Computed values

When HfGeO4 (I41/a) is measured, the bulk modulus is 242 GPa (high-pressure angle-dispersive powder X-ray diffraction). According to PBEsol, hafnium germanate [No. 141] has a bulk modulus of 217 GPa. According to PET-OMat-S (machine-learned potential), Zr3RuFe2 [No. 123] has a lowest optical phonon at the zone centre (negative if imaginary) of 74.58 cm⁻¹. At the r2SCAN level, Hg2GeSiP4 [No. 82] shows a volume of 21.8 Å³ per atom. According to r²SCAN+D3(BJ), the point defect In_Pt in Cu3Au-type TiPt3 (8.33% In) has a density of states within about 0.4 eV of the Fermi level of 0.968 states/eV per atom. According to PBEsol, the ScHf2NiCu2Al3(010) surface [No. 38] (11.1 Å film) has a work function of 3.69 eV. According to PBEsol, Ca2AuGe2 [No. 12] has a volume of 22.0 Å³ per atom. At the PBEsol+SOC level, the plutonium(100) surface [No. 70] (9.6 Å film) shows a surface energy of 2.41 J/m². At the MACE-MPA-0 (machine-learned potential) level, FeCo2SiGe [Pmma] shows a volume of 12.3 Å³ per atom. According to PBEsol, the point defect Ag_In^× (9-fold site) in Ag9In4 [No. 215] (52-atom cell) has a density of states within about 0.4 eV of the Fermi level of 0.206 states/eV per atom. At the HSE06 level, the point defect Br_S (site 3 of 8) in Mg2HgZn5S8 [No. 156] (1 in 24) shows a calculated widest gap near the Fermi level of 1.377 eV and a calculated gap between filled and empty levels of 0.000 eV. At the vdW-DF-C09 level, Ti8Fe3CoIn4 [No. 1] shows a density of states within about 0.4 eV of the Fermi level of 0.859 states/eV per atom. According to r²SCAN+D3(BJ), the point defect Va_Se^× in TiSnSe2Te2 [No. 10] (24-atom cell, from the pure elements) has a defect formation energy of 1.08 eV. According to PET-OMat-S (machine-learned potential), a neutral Ni vacancy (next to 10 Fe and 2 Ni) in Fe5Ni3 [Cmmm] (32-atom cell, Ni-rich) has a defect formation energy of 1.90 eV. Measurements on MgZn2O3 (alloy, P63mc) find a band gap of 3.99 eV (film, optical transmission). According to HSE06, the point defect Mn_Zn (site 2 of 2) in MgZn2O3 [No. 164] (1 in 16) (remark: doubtful) has a calculated widest gap near the Fermi level of 2.001 eV. According to r²SCAN+rVV10, the point defect Sn_In (site 2 of 2) in In2GaAl3As6 [No. 156] (1 in 8) (remark: doubtful: it includes the strain energy of another functional's geometry) has a substitution energy of 1.28 eV. At the MACE-MPA-0 (machine-learned potential) level, Pd6InSn [P-6m2] shows a bulk modulus of 136 GPa. According to LDA, the point defect Va_Y^× in Sr3Mg4Y [No. 123] (32-atom cell, from the pure elements) (remark: doubtful: it includes the strain energy of another functional's geometry) has a defect formation energy of 1.41 eV. According to r²SCAN+D3(BJ), a (110)-oriented slab of boron arsenide (about 12 Å thick) has an ionization potential of 5.29 eV. At the HSE06 level, Cr substituting for Sn in Ba3Sn2O7 [I4/mmm] (1 in 4) (remark: doubtful) shows a calculated widest gap near the Fermi level of 2.239 eV. According to rMS-RPBEl, TiW2Mn [No. 216] has a density of states within about 0.2 eV of the Fermi level of 0.680 states/eV per atom and a mean Fermi velocity of 4.297 10⁵ m/s. At the MACE-MPA-0 (machine-learned potential) level, ZnVO3 [Pnma] shows a volume of 10.1 Å³ per atom. At the r2SCAN level, the Ba4InO(001) surface [No. 88] (9.0 Å film) shows a density of states within about 0.2 eV of the Fermi level of 1.049 states/eV per atom. At the SevenNet-0 (machine-learned potential) level, Co2Zr3Si4 [C2/m] shows a bulk modulus of 156 GPa. At the MS-B86bl level, ScZrRh2 [No. 225] shows a density of states within about 0.4 eV of the Fermi level of 0.739 states/eV per atom. According to HSE06, the point defect Cl_S (next to 1 Hg and 3 Zn) in HgZnSSe [No. 8] (1 in 9) has a calculated widest gap near the Fermi level of 0.573 eV and a calculated gap between filled and empty levels of 0.000 eV. According to r²SCAN+SOC, the (110) surface of Ta2MoGa [P4/mmm] (4.7 Å film) has a surface energy of 2.08 J/m². According to PBEsol, the point defect Zr_Hf in dihafnium sulfide [No. 164] (1 in 18) has a substitution energy of -0.15 eV. According to WC, CoRhNi4Si6 [No. 139] has a reflectance at 589 nm of 52.59 %, a refractive index at 589 nm of 2.594, an extinction coefficient at 589 nm of 2.995, a refractive index at 193 nm of 2.740 and an extinction coefficient at 193 nm of 3.490. At the PBEsol level, Ti4V2C3N3 [No. 99] shows a density of states within about 0.4 eV of the Fermi level of 0.417 states/eV per atom. According to mTASK, the (10-11) surface of MgHfO3 [R-3] (8.7 Å film) has a calculated smallest direct gap of 6.120 eV. According to PBEsol, Hg4Ag2Pd3 [Fmm2] has a volume of 17.6 Å³ per atom. At the r2SCAN level, the Nb2Co3Sn(10-10) surface [No. 194] (12.9 Å film) shows a surface energy of 2.65 J/m².